DFT results

InSn [Pm-3m] by SevenNet-0 (machine-learned potential) -> volume per atom 27.4 Å³/atom
ordered NaTa0.5Nb0.5O3 [P4/mmm, no. 123], (001) biaxial strain, ε = -3% by GGA-PBEsol -> volume per atom 11.7 Å³/atom
Bi4Cr3La3 [I-4, no. 82] by GGA-PBE -> maximum spin magnetic moment on a single atom 3.790 μ_B
InKSe2 [I-42d, no. 122] by GGA-PBEsol -> calculated lowest direct bandgap 1.333 eV; vs lab value: InKSe2 (C2/c): band gap = 2.71 eV (film, UV/visible spectroscopy)
ordered Ge0.75Si0.25O2 [P2/m, no. 10] by GW (G0W0@PBE) -> calculated energy band gap 4.33 eV
CrNbO4 [Cmmm], no spin by r²SCAN (remark: doubtful) -> near-Fermi-level density of states (DOS, window half-width ≈ 0.4 eV) 1.019 states/eV per atom
Ba2LaNi3O7 [Pmmm, no. 47] by PET-OMat-S (machine-learned potential) -> modulus of rigidity (Hill average) 54.42 GPa, isotropic Young's modulus in the Voigt–Reuss–Hill (VRH) scheme 140.1 GPa
CN4V5 [R-3m, no. 166], 6 GPa by r²SCAN -> near-Fermi-level density of states (DOS, window half-width ≈ 0.2 eV) 0.708 states/eV per atom
Fe2MnNi9 [P-3m1, no. 164], (0001) biaxial strain, ε = +3% by GGA-PBE -> near-Fermi-level density of states (DOS, window half-width ≈ 0.4 eV) 0.794 states/eV per atom, spin polarization near the Fermi level -42.69 %, maximum spin magnetic moment on a single atom 3.232 μ_B
SnTe2Zn [R-3m, no. 166] by RPBE -> elastic modulus C13 34.42 GPa, elastic modulus C33 72.87 GPa, elastic modulus C44 23.93 GPa, ν_H 0.320, longitudinal wave velocity of the polycrystalline aggregate 3.401 km/s, aggregate shear-wave velocity V_S 1.751 km/s
B1 CNb by PET-OMat-S (machine-learned potential) (remark: without LO-TO splitting) -> ω_max(Γ) 476 cm^-1; vs lab value: zone-centre TO phonon = 17 THz (zone-centre optical mode, TO and LO not distinguished)
ordered Hf0.75Ti0.25S2 [Pmm2, no. 25] by MACE-MPA-0 (machine-learned potential) -> formation energy per atom -1.40 eV atom⁻¹